IrPdGe (space group P-62m); SevenNet-l3i5 (machine-learned potential); cell volume per atom: 15.4 Å³ per atom
tungsten diboride (space group Cmmm); HISS; theoretical VBM–CBM gap: 0.00 eV; vs experiment: WB2 (P63/mmc): band gap 0 eV (metallic, no gap)